First-principles data

formula	symmetry	system	method	remark	result	experimental value
Li<sub>2</sub>O (lithium oxide)	Fm-3m, cubic	-1.2% isotropic strain within the (111) plane	GGA-PBEsol	-	average volume per atom 7.9 A^3/atom	unstrained Li2O (Fm-3m): volume = 8.26 Å³/atom (diffraction)
AlCuRu<sub>2</sub>	Fm-3m, cubic	-	PET-MAD-S 1.6 (machine-learned potential)	-	formation energy -0.06 eV/atom	-
AlIn<sub>2</sub>P<sub>3</sub>	I-4m2, tetragonal	-	LDA	-	average volume per atom 23.0 A^3/atom	-
Cd2BeSe3	I-4m2	-	LDA	without LO-TO splitting	maximum zone-center phonon frequency (no LO-TO splitting) 482 cm⁻¹	-